* NaBeP (P-6m2): r2SCAN E$_{form}$ -0.57 eV/atom
* sodium orthosilicate (P-43n): HSE06 E$_{form}$ -2.10 eV/atom [experiment: Na4SiO4 (P-1): formation enthalpy = -2100 kJ/mol (298 K, Kubaschewski's thermochemical tables)]
* Y2Si2O7 (P21/m): r2SCAN E$_{form}$ -3.50 eV/atom
* BaFe$_2$TeSe$_2$ (Pm): r2SCAN E$_{form}$ -1.00 eV/atom
* SiI2 (P-1): r2SCAN+rVV10 E$_{form}$ -0.08 eV/atom
* Hf$_2$InN (P6$_3$/mmc): r2SCAN E$_{form}$ -1.14 eV/atom
* Pt2Ga3 (P-3m1): r2SCAN E$_{form}$ -0.64 eV/atom
* C5H11N (P21/c): r2SCAN+rVV10 E$_{form}$ -0.16 eV/atom
* YBiCl$_6$ (P2$_1$/m): r2SCAN+rVV10 E$_{form}$ -1.94 eV/atom
* KNbS2 (P63/mmc): HSE06+D3 E$_{form}$ -1.46 eV/atom
* Li$_2$EuTe$_2$ (I4/mmm): PBE E$_{form}$ -1.19 eV/atom
* lithium hexafluoromanganate(IV) (I4$_1$/amd): r2SCAN E$_{form}$ -2.85 eV/atom